{"formula": "FeCo2", "sg": "C2/m", "case": "+1.5% isotropic strain within the (001) plane", "xc": "PW91", "density of states within about 0.2 eV of the Fermi level [states/eV per atom]": 0.945, "spin polarisation near the Fermi level [%]": -67.84, "largest spin moment on one atom [μB]": 2.560}
{"formula": "CdBeSSe", "sg": "Cm", "xc": "PET-OMat-S (machine-learned potential)", "volume [Å³ per atom]": 21.3}
{"formula": "In2GaAlP4", "sg": "Cm", "xc": "r2SCAN", "shortest distance from Ga to its first shell of neighbours [Å]": 2.373, "longest distance from Ga to its first shell of neighbours [Å]": 2.395}
{"formula": "AuAlTe2", "sg": "I4/mcm", "xc": "PBE", "energy of formation [eV per atom]": 0.04}
{"formula": "Li2NiV3O8", "sg": "P31c", "xc": "r2SCAN", "largest spin moment on one atom [μB]": 1.050}
{"formula": "rock-salt BaSe", "sg": "Fm-3m", "xc": "SevenNet-0 (machine-learned potential)", "volume [Å³ per atom]": 36.8, "expt.": "volume 35.94 Å³/atom (diffraction)"}
{"formula": "CoIrNi2Si8", "sg": "R-3m", "case": "+2% [0001] uniaxial strain", "xc": "PBE", "density of states within about 0.4 eV of the Fermi level [states/eV per atom]": 0.215}
{"formula": "W2Mo2Se7Te", "sg": "Cm", "case": "+1.5% biaxial strain in the (100) plane, other dimensions held", "xc": "GFN1-xTB (tight binding)", "remark": "doubtful: it relaxed to a cell whose proportions differ from the given one's by over 8%", "energy relative to the unstrained cell [meV/atom]": 4.426, "mean in-plane stress, positive in tension [GPa]": 2.386}
{"formula": "WMoBi2Br2", "sg": "P-6m2", "xc": "rev-vdW-DF2", "volume [Å³ per atom]": 23.8}
{"formula": "GeSiO4", "sg": "Cc", "xc": "revPBE", "mean electron mass [electron masses]": 0.76}
{"formula": "WCo2", "sg": "P-3m1", "case": "lattice parameters set to WMo2 values", "xc": "PBE", "net moment [μB per atom]": 0.95}
{"formula": "cubic perovskite PbSnO3", "sg": "Pm-3m", "xc": "revTPSS", "mean electron mass [electron masses]": 0.25}
{"formula": "NaNbO2S", "sg": "P4/mmm", "case": "at 15 GPa", "xc": "PBEsol", "lattice constant a [Å]": 3.821, "lattice constant c [Å]": 4.768, "density [g/cm³]": 4.292, "mean distance to the nearest neighbour [Å]": 2.164, "shortest distance from Na to its first shell of neighbours [Å]": 2.702, "longest distance from Na to its first shell of neighbours [Å]": 2.702}
{"formula": "In10GaSn", "sg": "C2", "xc": "AM05", "energy of formation [eV per atom]": 0.02}
{"formula": "SnSi2Ge3", "sg": "Cm", "xc": "MACE-MPA-0 (machine-learned potential)", "shear modulus (Hill average) [GPa]": 29.86, "Young's modulus (Hill average) [GPa]": 77.39}
{"formula": "HfSi4C5", "sg": "Cm", "xc": "GFN1-xTB (tight binding)", "bulk modulus [GPa]": 176}